Computed values

HSE06 predicts that the orthorhombic BaBiO2Cl(1 0 0) surface [Cmcm] (8.7 Å slab) has a calculated direct band gap of 2.490 eV. When bulk BaBiO2Cl (Cmcm) is measured, the band gap is 3.71 eV (powder, UV-vis diffuse reflectance).
PBE+D3(BJ) predicts that a sheet of ZrSSe [P3m1] (5 layers) (remark: doubtful) has an electron affinity of 5.25 eV.
PBEsol gives B_C in cubic Ge7C [P-43m] (1 in every 4 substituted) a lattice parameter a of 5.422 Å, a mean dopant–neighbour distance over the 4 closest atoms of 2.158 Å and a ΔV/V (per-atom volumes) of 0.421 %.
PBE predicts that a slab cut parallel to the (110) plane of FeSbO4 (~7 Å thick, indexed on the ordered crystal's axes) has a lattice parameter a of 6.079 Å, a unit cell dimension b of 9.441 Å, a nearest-neighbor distance averaged over all atoms of 1.915 Å and a thickness d from the bottommost to the topmost atom of 6.542 Å.
PBEsol gives neutral V_P (site 2 of 2) in rhombohedral Ag2Ti3TeP6O24 [R3] (36-atom host supercell) a net spin magnetization integrated over the cell of 1 μ_B and a max. atomic spin moment m_s of 0.325 μ_B.
PBE predicts that Fe_V in hexagonal Ti3V2Ge3 [P6_3/mcm] (1 in every 8 substituted) has a lattice parameter a of 7.450 Å, a c of 5.053 Å, a mean dopant–neighbour distance over the 8 closest atoms of 2.585 Å and a ΔV/V (per-atom volumes) of -0.454 %.
PBEsol predicts that the (010) surface of PdAuSn8 [C222] (17.4 Å film) has a surface energy per unit area of 0.47 J/m².
RPBE gives hexagonal Ta5NbN6 [P-62m] an electronic density of states near the Fermi level (within about 0.4 eV) of 0.120 states/eV per atom.
PBE gives rhombohedral ordered Ga0.6Al0.4P0.2As0.8 [R3m] a C13 of 30.73 GPa, a C33 of 137.2 GPa and a C44 of 36.89 GPa.
r2SCAN+D3(BJ) gives C_N (site 3 of 8) in monoclinic GeSi2N4 [Pm] (12.5% C-doped) a net spin magnetization integrated over the cell of 1 μ_B and a max. atomic spin moment m_s of 0.244 μ_B.
RPBE predicts that hexagonal Au2AgSn3 [P-6m2] has an electronic density of states near the Fermi level (within about 0.4 eV) of 0.343 states/eV per atom.
PBEsol gives the (010) surface of Ga5AsSb4 [Cm] (8.5 Å film) an ionization potential of 4.62 eV.
PET-OMat-S (machine-learned potential) gives neutral V_Ni (next to 8 Ni and 4 Pt) in tetragonal FePtNi6 [P4/mmm] (32-atom simulation cell, with respect to the elemental phases) a formation energy E_f of 1.27 eV.
PBE predicts that orthorhombic SnSi2Ge3 [Imm2] has a speed of sound (shear waves, polycrystal) of 3.207 km/s and a Debye temperature from elastic constants of 362.9 K.
PBE+D3(BJ) predicts that a neutral Bi-on-Se antisite (site 2 of 3) in Bi2Se3 [Pnma] (40-atom cell) has an average outward displacement of the defect's nearest neighbors of 0.111 Å and a displacement d_max of the most displaced host atom of 0.164 Å.
r2SCAN predicts that the tetragonal PbSn4SeTe4(1 1 0) surface [I4mm] (9.6 Å slab) has a calculated E_gap of 0.65 eV.
PBEsol predicts that pyrite-type SnO2 has a heat of formation of -1.67 eV atom⁻¹. Experiment gives SnO2 (tetragonal, P42/mnm) a formation enthalpy of -580.7 kJ/mol, or -2.006 eV/atom (298 K).
PBEsol gives trigonal HfSTe [P3m1] an electronic density of states near the Fermi level (within about 0.4 eV) of 0.248 states/eV per atom.
PBEsol predicts that trigonal ordered CuIn0.5Ga0.5O2 [P-3m1] has a volume per atom of 12.3 Å³/atom.
HSE06 predicts that neutral V_Al (site 1 of 3) in monoclinic ordered In0.25Al0.75N [Cm] (32-atom host supercell) (remark: doubtful) has a calculated widest band gap in the vicinity of the Fermi level of 0.839 eV.
PBEsol gives MnP-type PdGe a volume per atom of 15.8 Å³/atom. In the lab, PdGe (Pnma) shows a volume of 15.75 Å³/atom (diffraction).
PBE gives Sn2Si3C5 [P3m1] a hole eff. mass (directional harmonic avg.) of 0.515 m_e.
PBEsol gives orthorhombic ordered HgSe0.25Te0.25S0.5 [Pmm2] a volume per atom of 28.5 Å³/atom.
PBE predicts that the monoclinic ordered Ge0.5Si0.5O2(0 0 1) surface [P2_1/c] (7.1 Å slab) has an electron affinity of 4.14 eV.